HSE06@PBE predicts that a (001)-oriented α-cristobalite SiO2 surface (8.8 Å thick layer) has a calculated smallest direct gap of 5.595 eV. In the lab, bulk SiO2 (P42/mnm) shows an optical gap of 8.75 eV (single crystal, 290 K, optical absorption threshold).
PBE+D3(BJ) gives a 2D form of 3R-WS2 (N = 2 layers) (remark: doubtful) an ionization energy of 5.19 eV. In experiments on WS2 (R3m), the ionisation energy is 5.74 eV (film, 1 layer).
AM05 gives a (001)-oriented MnP-type NiSi surface (Pnma) (11.0 Å thick layer) (remark: doubtful: it includes the strain energy of another functional's geometry) a surface energy of 2.27 J/m².
GGA-PBEsol gives a (11-20)-oriented trigonal ordered In0.5Ga0.5N surface (P3m1) (10.1 Å thick layer) an ionization energy of 5.43 eV.